Calculated properties

MS2 predicts that chernovite (YAsO4) has a mean atomic volume of 13.1 Å3/atom. When YAsO4 (I41/amd) is measured, the volume is 12.40 Å³/atom (diffraction).
BEEF-vdW gives Pb3Bi(PO4)3 (space group No. 9) a mean atomic volume of 15.7 Å3/atom.
DFT-r2SCAN predicts that shandite-type Co3Sn2S2 has a mean atomic volume of 15.4 Å3/atom. When it is measured, the volume is 15.54 Å³/atom (diffraction).
rVV10 gives Ni2B (space group No. 140) a mean atomic volume of 8.9 Å3/atom. Experiment gives it a volume of 8.82 Å³/atom (diffraction).